formula	symmetry	case	functional	remark	result	experiment
RePt9	P-6m2, No. 187	-	LDA	-	atomic volume 14.7 Å3/atom	-
ordered InGa0.5Al0.5O3	P-6m2, No. 187	+1% uniaxial strain along [0001]	PBE	-	cell length a 3.315 Å; cell parameter along the c axis 12.23 Å; calculated density 6.029 g/cm^3; average nearest-neighbour interatomic distance 1.990 Å; distance from indium to the closest atom in its first coordination shell 2.205 Å; longest In–neighbour distance in the first coordination sphere 2.205 Å	-
VSiC2	P3m1, No. 156	on the lattice of TaSiC2	PBE	-	magnetic moment 0.07 μ_B/atom	-
Ta2O5	I4/mmm, No. 139	-	PBEsol	-	calculated VBM–CBM gap 1.59 eV	Ta2O5 (phase not stated): band gap = 4.0 eV (approximate)
MgSnN2	P3m1, No. 156	-3% biaxial strain in the (0001) plane, other dimensions held	PBE	-	lowest zone-center optical phonon frequency (negative if imaginary) 115.4 cm^-1	-
half-Heusler ZrCoBi	-	+0.75% uniaxial strain along [110]	PBEsol	-	ε(0) 29.4	-
TiMo2NbO8	C2/m, No. 12	-	PET-OMat-S (machine-learned potential)	not the ground state	atomic volume 12.0 Å3/atom	-
PbSnSTe	R3m, No. 160	at 2 GPa	LDA	-	calculated minimum vertical band gap 0.285 eV	-
GaTe	-	two-dimensional crystal, +3% uniaxial strain in its plane, at right angles to a shortest lattice vector	HSE06@PBE	-	IP 5.61 eV	-
Sr3CdIrO6	R-3c, No. 167	-	PBE	-	calculated VBM–CBM gap 0.00 eV	-
CoPtAl2	P3m1, No. 156	-	PBEsol	-	atomic volume 13.9 Å3/atom	-
ordered Ge0.6Si0.4	R3m, No. 160	-	GFN1-xTB (tight binding)	without LO-TO splitting	maximum zone-center phonon frequency (no LO-TO splitting) 381 cm^-1	-
orthorhombic Bi2SiO5	Cmc2_1, No. 36	+2.4% shear strain between [001] and [100]	PBE	-	E(ε) − E(0) 1.078 meV atom⁻¹; τ_shear 0.983 GPa	-
SnCuO2	P4mm, No. 99	-	PBEsol	-	DOS near EF (about ±0.2 eV) 0.486 states/eV per atom; average Fermi velocity 3.038 10⁵ m/s	-
ZrBr4	P2/c	+3% biaxial strain in the (001) plane, other dimensions held	optB86b-vdW	-	calculated VBM–CBM gap 2.82 eV	-
AuGeN	P6_3mc, No. 186	-	PW91	doubtful: it includes the strain energy of another functional's geometry	formation energy 0.34 eV/atom	-
Te	C2/m, No. 12	-	LDA	-	elastic-constant Debye temperature TD 134.6 K	Te (P3121): Debye temperature = 153 K (low temperature limit)
ordered Sn0.125Ge0.125Si0.75	R3m, No. 160	at 2 GPa	PBE	without LO-TO splitting	maximum zone-center phonon frequency (no LO-TO splitting) 477 cm^-1	-
InSb5Al2N8	I-4m2, No. 119	-	LDA	doubtful: it includes the strain energy of another functional's geometry	formation energy 0.18 eV/atom	-
cubic Laves phase MgCu2	-	at 10 GPa	PBE	-	atomic volume 13.3 Å3/atom	MgCu2 (Fd-3m) at ambient pressure: volume = 14.42 Å³/atom (diffraction)
YAlN2	P3m1	-	HSE06+D3(BJ)	-	calculated VBM–CBM gap 2.98 eV	-
ordered NiSe0.5S0.5	P-6m2, No. 187	-	PBE	-	DOS near EF (about ±0.2 eV) 0.666 states/eV per atom; average Fermi velocity 3.589 10⁵ m/s	-
TaMoCo4Ni2	Amm2, No. 38	+1.6% biaxial strain in the (010) plane	PET-OMat-S (machine-learned potential)	-	atomic volume 12.1 Å3/atom	-
Sn2SSe	R-3m	-	PET-MAD-S 1.6 (machine-learned potential)	-	atomic volume 26.0 Å3/atom	-